Computed values

Mn3Fe3Ga2 (Amm2) / SevenNet-0 (machine-learned potential) / softest optical mode frequency at q = 0 (negative if unstable) 68.77 1/cm
YPaO4 (#141), +1.5% biaxial strain parallel to (001) / r²SCAN / volume 13.1 Å³/atom
rock-salt CdO / SevenNet-l3i5 (machine-learned potential) / largest normal-mode wavenumber at the simulation cell's Brillouin-zone center 402.1 1/cm
In2S (Pn-3m) / PET-MAD-S 1.6 (machine-learned potential) / enthalpy of formation 0.29 eV/atom
Pb3Ti2O7 (I4/mmm) / r²SCAN / effective mass of electrons 0.72 m0
Fe (#225) / r2SCAN+rVV10 (remark: doubtful) / second-order elastic constant C44 273.9 GPa / ν (Hill average) 0.256 / polycrystalline longitudinal sound velocity 7.816 km s⁻¹ / aggregate shear-wave velocity VS 4.477 km s⁻¹ / θD from the mean sound velocity 690.4 K; vs measured: Fe (Im-3m): Poisson's ratio = 0.291 (treated as isotropic solid), longitudinal speed of sound = 5.84 km/s, transverse speed of sound = 3.24 km/s (polycrystal, 295 K), Debye temperature = 453 K (calorimetric, fitted to heat capacity curve)
GeTiN2 (#166) / SevenNet-l3i5 (machine-learned potential) / enthalpy of formation -0.37 eV/atom
InScMn2O6 (#164), spin-paired calculation / DFT-LDA (remark: doubtful: it includes the strain energy of another functional's geometry) / E − EFM (FM-initialized reference) 577.5 meV per Mn atom